Computed values

1. tetradymite-type Sb2SeTe2, +2.25% [1-100]/[0001] shear strain: rVV10 lowest optical phonon at the zone centre (negative if imaginary) 41.17 cm⁻¹
2. Ca3MgPBiI2 [Pm]: DFT-r2SCAN (remark: doubtful) mean electronic relative permittivity 6.109, long-wavelength refractive index (mean over directions) 2.472
3. Ir5Rh3 [P4/mmm, tetragonal]: DFT-HSE06 calculated band gap 0.0 eV
4. ordered Ba0.5Sr0.5AgAs [P-3m1, trigonal], in the BaSrAg2P2 lattice: DFT-PBEsol calculated band gap 0.0 eV
5. TaPtAl [F-43m], -3.6% uniaxial strain along [110]: EAM (force field) energy relative to the unstrained cell -18.22 meV/atom, uniaxial stress, positive in tension 4.865 GPa
6. Ti2CuAl3 [R-3m, rhombohedral], under biaxial strain of +1.5% in the (11-20) plane: DFT-HSE06 (remark: without LO-TO splitting) highest zone-center phonon frequency 515 cm-1
7. Sc2HfS4 [Cmmm, orthorhombic]: MACE-MPA-0 (machine-learned potential) formation energy -1.8 eV/atom
8. Cr2InB2 [Cmmm], +3% uniaxial strain along [010]: SevenNet-l3i5 (machine-learned potential) volume 12 Å³/atom
9. KRbNaBiF6 [F-43m]: DFT-r2SCAN formation energy -2.8 eV/atom
10. Ni3PtSi8 [Pm-3m]: LAK formation energy -0.2 eV/atom
11. scheelite-type YVO4: TM calculated band gap 2.8 eV; vs measured: YVO4 (I41/amd): band gap 3.78 eV (optical absorption)
12. Sn3PbTe4 [Pm-3m, cubic]: PET-OMAD-S (machine-learned potential) formation energy -0.3 eV/atom
13. ZrNbW2N4 [Pmm2, orthorhombic]: SCAN (remark: doubtful: it includes the strain energy of another functional's geometry) formation energy -0.8 eV/atom
14. In2Al5As7 [I-4m2]: r2SCAN+D4 (remark: doubtful: it includes the strain energy of another functional's geometry) formation energy -0.5 eV/atom
15. BSeCl [Amm2, orthorhombic], uniaxially strained by -1% along [010]: HSE06+BSE binding energy of the lowest direct exciton 0.974 eV, energy of the lowest bright exciton 1.923 eV
16. W4RhAl5 [P4/m, tetragonal]: SG4 density of states within about 0.2 eV of the Fermi level 0.590 states/eV per atom
17. Ag2InGaSe4 [I-42m]: DFT-HSE06 calculated band gap 0.8 eV; vs measured: AgGa0.5In0.5Se2 (alloy, I-42d): band gap 1.4 eV (optical transmission edge)
18. PdNb2S4Se2 [C2/m, monoclinic]: OFR2 calculated band gap 0.0 eV
19. HfZnBi [I4/mmm, tetragonal]: PET-OMat-S (machine-learned potential) (remark: without LO-TO splitting) highest zone-center phonon frequency 163 cm-1
20. ZnHgC4N4Se3S [P1]: DFT-HSE06 calculated band gap 3.4 eV
21. BeHgCdS3 [Imm2, orthorhombic]: rSCAN mean electron effective mass 0.18 m_e
22. BeMg3Se4 [I-42m, tetragonal]: G0W0+BSE refractive index at 589 nm with excitons 2.314
23. InGaSSe [Cm], -2.25% biaxial strain in the (001) plane: r2SCAN+D3(BJ) volume 24 Å³/atom
24. ordered In0.25Al0.75N [Amm2, orthorhombic], uniaxially strained by -0.8% along [100]: DFT-r2SCAN calculated band gap 2.4 eV
25. ordered Cd0.25Zn0.75WS4 [P2, monoclinic]: mBEEF calculated band gap 0.0 eV
26. ordered In0.75Al0.25P [R3m, rhombohedral]: DFT-HSE06 density 4.226 g/cm³, mean distance to the nearest neighbour 2.479 Å, lattice constant a 4.096 Å, lattice constant c 40.19 Å, mean distance from the P site to its 4 nearest neighbours 2.510 Å
27. AgCuS [P63/mmc]: vdW-DF2 lowest optical phonon at the zone centre (negative if imaginary) -48.49 cm⁻¹
28. PdPtAgGa [I4/mmm, tetragonal], under biaxial strain of +1% in the (001) plane: DFT-PBEsol density of states within about 0.2 eV of the Fermi level 0.281 states/eV per atom, energy relative to the unstrained cell 1.569 meV/atom, mean in-plane stress, positive in tension 1.620 GPa
29. ilmenite-type CaPbO3: PBE0 lowest optical phonon at the zone centre (negative if imaginary) 104.7 cm⁻¹
30. Sr3BN3 [P4/mmm, tetragonal]: r2SCAN0 calculated band gap 2.3 eV
31. Nb4B2SnO [P-6m2]: MACE-MPA-0 (machine-learned potential) volume 14 Å³/atom
32. AgHg2InSeS3 [Cm, monoclinic]: PBEsol+D3(BJ) calculated band gap 0.0 eV